Computed values

At the HSE level, the Pd-Au-Sn compound Pd9AuSn2 (P4/mmm, #123) shows a bulk modulus of 163 GPa. According to GGA-PBEsol, copper hafnium zirconium arsenide (Cu6Hf2ZrAs6) (P-31m, #162) has a density of states within about 0.4 eV of the Fermi level of 0.205 states/eV per atom. According to r²SCAN, C8 Si6 Ta1 V1 (Pm, #6) has a density of states within about 0.4 eV of the Fermi level of 0.191 states/eV per atom, a spin polarisation near the Fermi level of 3.51 % and a largest spin moment on one atom of 0.782 μB. At the OFR2 level, the Ir-Ag-Ni compound IrAg2Ni (I4/mmm, #139) shows a net moment of 0.26 μB/atom. At the TASK level, Sr2CdZnO2S2 (P3m1) shows a mean electron mass of 0.33 m_e. According to vdW-DF-cx, RbYIn2Cl6 (R3) (remark: doubtful: it includes the strain energy of another functional's geometry) has an energy of formation of -1.87 eV/atom. According to DFT-LDA, potassium sodium yttrium chloride (KNa2YCl6) (R3, #146) has a mean electron mass of 4.20 m_e. At the r²SCAN level, SC16 GaAs (Pa-3) (+0.8% biaxial strain in the (001) plane) shows a volume of 21.3 Å³/atom. When unstrained GaAs (F-43m) is measured, the volume is 22.59 Å³/atom (diffraction).